DFT results

AM05 run on HfSiO4 (P-4m2) finished: enthalpy of formation = -2.7 eV atom⁻¹; vs expt.: HfSiO4 (I41/amd): formation enthalpy = -2050 kJ/mol (powder, 298 K, drop solution calorimetry)
MACE-MPA-0 (machine-learned potential) run on Pb2TiZrO6 (Amm2) (remark: doubtful: it relaxed to a cell whose proportions differ from the given one's by over 8%; without LO-TO splitting) finished: highest-frequency Γ mode without LO–TO splitting = 786 cm^-1
r2SCAN meta-GGA run on TiWN2 (P-6m2) finished: calculated band gap Eg = 0.0 eV
MACE-MPA-0 (machine-learned potential) run on SrCu2O2 (I4_1/amd), (001) plane strained biaxially by +1.6% finished: E_strain = 1.995 meV atom⁻¹, direction-averaged in-plane stress σip (positive for tension) = 1.302 GPa
HSE06@PBE run on LiBiCl4, 2D slab finished: electron affinity (EA) = 4.2 eV
DFT (PBEsol) run on NbWO5 (I4mm) finished: crystal density = 4.636 g/cm^3, average nearest-neighbour interatomic distance = 1.868 Å, lattice parameter a = 5.230 Å, unit-cell parameter c = 9.343 Å, Nb-site bond length averaged over the 5 nearest neighbours = 1.931 Å
PBE+rVV10L run on TaMoIn6 (P4/mmm), (100) plane strained biaxially by +1.5% (remark: doubtful) finished: D(E) averaged from about 0.2 eV below to about 0.2 eV above EF = 0.324 states/eV per atom, spin polarization near EF = 26.23 %
DFT (PBEsol) run on delafossite CuGaO2 (R-3m) finished: incompressibility = 168 GPa; vs expt.: bulk modulus = 202 GPa (delafossite, powder)
PBE+D3 run on 6H-SiC (P63mc), started as P63mc finished: enthalpy of formation = -0.3 eV atom⁻¹; vs expt.: formation enthalpy = -65.2 kJ/mol (6H, 298 K)
DFT (PBEsol) run on Ba2CaTi3O9 (P4/mmm) finished: volume = 12 Å^3/atom
vdW-DF-C09 run on InSi2SbO8 (I-4m2) finished: hole conductivity effective mass (directional harmonic mean) = 2.724 m₀
PET-MAD-S 1.6 (machine-learned potential) run on MgSnN2 (R3m) finished: min. optical phonon freq. at Γ (imag. as negative) = 135.5 cm^-1